Simulation summary

Experiment gives AlF3 (R-3c) a band gap of 11.0 eV (approximate value). HSE06@PBE gives alpha-AlF₃ in R3̄c a calculated E_gap of 10.3 eV.
GFN1-xTB (tight binding) gives Ga₂AlP₂As in P3m1 a lowest zone-centre optic mode frequency (negative when imaginary) of 56.78 cm-1.
r2SCAN meta-GGA predicts that cubic Laves phase ZrZn₂ (remark: doubtful) has an electron-phonon resistivity at 300 K of 89 μΩ-cm.
DFT (PBEsol) predicts that Pt₂Si in I4/mmm (at 1.5 GPa) (remark: without LO-TO splitting) has an ω_max(Γ) of 346 cm-1.
In experiments on BAs (F-43m) at ambient pressure, the volume is 13.63 Å³/atom (diffraction). PBE+D3 predicts that cubic BAs in F-43m (at 10 GPa) has a V/N of 13 Å3/atom.
When AlCu (C2/m) is measured, the volume is 14.03 Å³/atom (diffraction). r2SCAN meta-GGA gives AlCu in Pmmn a V/N of 13 Å3/atom.
r2SCAN meta-GGA gives AlB₂ in P6/mmm a phonon contribution to the basal-plane electrical resistivity at 300 K of 4.215 μΩ-cm, a phonon resistivity ρ_ph parallel to c at T = 300 K of 3.555 μΩ-cm, an electron-phonon interaction constant lambda of 0.477 and an electron mean free path (EMFP) at 300 K of 27.26 nm.
DFT (PBEsol) predicts that TiAlN2 in P-4m2 has a V/N of 11 Å3/atom.
DFT (PBEsol) gives B2 YIn an average DOS within approximately ±0.2 eV of the Fermi level of 0.493 states/eV per atom, a mean Fermi velocity ⟨v_F⟩ of 4.247 10⁵ m/s, a shear modulus (VRH average) of 23.29 GPa, an E_VRH of 62.32 GPa, an elastic stiffness c11 of 72.67 GPa and an elastic stiffness c12 of 59.60 GPa.
PET-OMAD-S (machine-learned potential) gives alpha-GeTe (-3% biaxial strain in the (0001) plane) a lowest zone-centre optic mode frequency (negative when imaginary) of 104.0 cm-1.
mBJ predicts that T2-MgAl₂C₂ has an effective mass of electrons of 0.41 mₑ.
PBE+D3 predicts that SrGaSnH in P3m1 (+4.5% uniaxial strain along [0001], other dimensions held) has a strain energy per atom of 6.924 meV per atom and a uniaxial normal stress (compression negative) of 2.163 GPa.
optB88-vdW gives cubic Laves phase HfW₂ (+0.5% uniaxial strain along [111]) an average DOS within approximately ±0.2 eV of the Fermi level of 0.434 states/eV per atom.
DFT (PBEsol) predicts that wurtzite ZnS in P6₃mc (+0.75% biaxial strain in the (0001) plane) has a lowest zone-centre optic mode frequency (negative when imaginary) of 68.66 cm-1.
DFT-LDA gives Li₂PtAl in F4̄3m an average DOS within approximately ±0.2 eV of the Fermi level of 0.333 states/eV per atom and a mean Fermi velocity ⟨v_F⟩ of 8.746 10⁵ m/s.
DFT (PBEsol) predicts that WMoCSi in P3m1 has an electron-phonon resistivity at 300 K of 20 μΩ-cm.
DFT (PBEsol) gives BeCu in R3̄m an average DOS within approximately ±0.4 eV of the Fermi level of 0.247 states/eV per atom, a shear modulus (VRH average) of 75.76 GPa, an E_VRH of 195.5 GPa, an elastic stiffness c11 of 297.2 GPa, an elastic stiffness c12 of 100.4 GPa and an elastic stiffness c13 of 67.09 GPa.
Experiment gives AlP (F-43m) a smallest direct gap of 3.56 eV (300 K). HSE06 hybrid DFT predicts that zinc-blende AlP in F4̄3m has a calculated minimum direct band gap of 4.216 eV.
Measurements on K4HgP2 (R-3m) find a volume of 35.78 Å³/atom (diffraction). DFT (PBEsol) predicts that K4HgP2 in R-3m has a V/N of 35 Å3/atom.
DFT (PBEsol) gives PbPtSeTe in R3m (remark: without LO-TO splitting) an ω_max(Γ) of 181 cm-1.
In the lab, BaAuSb (P63/mmc) shows a volume of 30.23 Å³/atom (diffraction). DFT-LDA gives BaAuSb in P6₃/mmc a V/N of 29 Å3/atom.
PET-MAD-S 1.6 (machine-learned potential) predicts that NbAl₂ in P6/mmm has a V/N of 16 Å3/atom.
PET-OMAD-S (machine-learned potential) predicts that Al3N2P in P3m1 has a shear modulus (VRH average) of 69.54 GPa, an E_VRH of 178.1 GPa, an elastic stiffness c11 of 222.7 GPa, an elastic stiffness c12 of 86.59 GPa, an elastic stiffness c13 of 73.23 GPa and an elastic stiffness c33 of 317.4 GPa.
DFT (PBE) gives rutile GeO2 in P42/mnm (-1.2% biaxial strain in the (001) plane) a strain energy per atom of 2.646 meV per atom and a mean in-plane normal stress in the tension-positive convention of -3.642 GPa.